Simulation summary

Compound & Symmetry & experiment & Theory & Remark & Volume [Å³ per atom] \\
\hline
SnSSe & P-6m2 & - & r2SCAN+rVV10 & doubtful: it relaxed to a cell whose proportions differ from the given one's by over 8% & 24 \\
B33 ZrNi & Cmcm & volume = 16.65 Å³/atom (diffraction) & r²SCAN & - & 17 \\
CoNi3 & P63/mmc & - & MACE-MPA-0 (machine-learned potential) & - & 11 \\
ordered Sc0.25Ga0.5Al0.25N & P2/m & - & GGA-PBE & - & 10 \\
AsVO4 & Cmcm & - & SevenNet-0 (machine-learned potential) & - & 12 \\
ZB InP & - & volume = 25.41 Å³/atom (diffraction) & MACE-MPA-0 (machine-learned potential) & - & 27 \\
B1 PbS & - & volume = 25.86 Å³/atom (120 K, diffraction) & SCAN & - & 26 \\
cubic BaTiO3 & Pm-3m & volume = 13.61 Å³/atom (diffraction) & GGA-PBE & - & 13 \\